Computed values

## rubidium phosphide (Rb2P3) in No. 69
r2SCAN+rVV10 results
volume per atom: 31.2 Å³ per atom
experiment: volume 31.77 Å³/atom (diffraction)